Simulation summary

[r²SCAN+rVV10] cubic CoHfSi(110) surface in F-43m, cubic, slab thickness = 8.2 Å: WF = 3.82 eV
[DFT-PBEsol] tetragonal In2Au(100) surface in P4/nmm, tetragonal, slab thickness = 8.9 Å: WF = 4.18 eV
[DFT-PBE] WMoSi4 in C2/m, (100) surface, 8.1 Å film: WF = 4.53 eV
[DFT-PBEsol] trigonal AuLi2Mg3(10-10) surface in P-3m1, trigonal, slab thickness = 4.0 Å: WF = 2.80 eV
[PBE+SOC] Cs (caesium), thin (110)-oriented layer, thickness ≈ 8 Å, Cd substituted for the outermost Cs: WF = 2.10 eV
[DFT-PBEsol] CaSi2 (calcium disilicide), thin (11-20)-oriented layer, thickness ≈ 8 Å, Cd substituted for the outermost Ca: WF = 4.85 eV
[DFT-PBE] tetragonal Hf5C2N3(110) surface in I4/mmm, tetragonal, slab thickness = 4.5 Å: WF = 2.58 eV
[DFT-r2SCAN] orthorhombic MnP (manganese monophosphide) in Pnma, orthorhombic, (001) face, slab thickness = 8.7 Å (remark: doubtful): WF = 5.10 eV
[PW91] CoPtSi2 in Pmn21, (100) surface, 10.3 Å film: WF = 4.65 eV
[optB88-vdW] sudburyite (palladium monoantimonide) in P6_3/mmc, hexagonal, (11-20) face, slab thickness = 8.1 Å: WF = 4.77 eV
[DFT-PBEsol] LuN (lutetium mononitride), thin (001)-oriented layer, thickness ≈ 10 Å, Ti substituted for the outermost Lu: WF = 3.25 eV
[optB88-vdW] hexagonal Ru3LaSiSb(11-20) surface in P-6m2, hexagonal, slab thickness = 11.5 Å: WF = 4.27 eV
[DFT (LDA)] trigonal AlInAs2(10-10) surface in P-3m1, trigonal, slab thickness = 13.3 Å: WF = 5.14 eV
[DFT (LDA)] orthorhombic TiHfN2(010) surface in Pmmn, orthorhombic, slab thickness = 4.4 Å: WF = 2.46 eV
[vdW-DF-cx] MnP-type nickel monogermanide(010) surface, slab thickness = 3.5 Å: WF = 4.86 eV
[DFT-PBEsol] γ-CuTi(100) surface, slab thickness = 9.4 Å: WF = 3.67 eV
[DFT-r2SCAN] fluorite-type nickel disilicide(111) surface, slab thickness = 6.2 Å: WF = 4.60 eV; vs experiment: NiSi2 (Fm-3m): work function 5.03 eV
[DFT-r2SCAN] YB6 in Pm-3m, (111) surface, 7.0 Å film: WF = 4.69 eV; vs experiment: YB6 (Pm-3m): work function 2.22 eV (Richardson work function, thermionic emission)
[rSCAN] rock-salt ZrN in Fm-3m, (001) surface, 11.5 Å film: WF = 2.30 eV; vs experiment: ZrN (Fm-3m): work function 3.9 eV
[DFT-r2SCAN] cubic Fe (elemental iron) in Fm-3m, cubic, (111) face, slab thickness = 7.9 Å (remark: doubtful): WF = 5.17 eV; vs experiment: Fe (Im-3m): work function 4.81 eV ((111) face)
[DFT-r2SCAN] PtCuAl4 in P4/mmm, (101) surface, 6.7 Å film: WF = 4.26 eV
[DFT-PBEsol] trigonal Sn2CGe(11-20) surface in P3m1, trigonal, slab thickness = 5.9 Å (remark: doubtful): WF = 4.15 eV
[DFT-PBEsol] tetragonal AlZnMn2(110) surface in P4/mmm, tetragonal, slab thickness = 3.8 Å: WF = 4.44 eV
[DFT-PBE] rhombohedral Sn2IrCuIn2(11-20) surface in R-3m, rhombohedral, slab thickness = 9.0 Å: WF = 4.31 eV
[DFT (LDA)] cubic CoAl3(111) surface in Pm-3m, cubic, slab thickness = 10.8 Å: WF = 4.45 eV
[DFT-PBE] TaNi3 in Pmmn, (100) surface, 6.4 Å film: WF = 4.74 eV
[vdW-DF-cx] orthorhombic Sn4Pd(001) surface in Ccce, orthorhombic, slab thickness = 9.6 Å (remark: doubtful: the cells may differ in a second way, such as a distortion that only some of them made, so their differences needn't come from the stated change): WF = 4.32 eV
[DFT-PBE] orthorhombic SnCoSc(110) surface in Fmmm, orthorhombic, slab thickness = 9.1 Å: WF = 3.51 eV
[DFT-PBEsol] monoclinic FeNi(001) surface in C2/m, monoclinic, slab thickness = 17.0 Å: WF = 4.22 eV
[rev-vdW-DF2] C in R-3m, sheet, 3 layers (remark: doubtful): WF = 4.46 eV; vs experiment: C (graphene monolayer on H-terminated SiC, P63/mmc): work function 4.79 eV (monolayer, film, frequency-modulated Kelvin probe force microscopy)
[DFT-PBE] LaMn2Si2 in I4/mmm, (101) surface, 3.8 Å film: WF = 4.62 eV
[DFT-PBE] cubic Au (gold) in Fm-3m, cubic, (111) face, slab thickness = 11.8 Å: WF = 5.18 eV; vs experiment: work function 5.3 eV (single crystal, (111) face)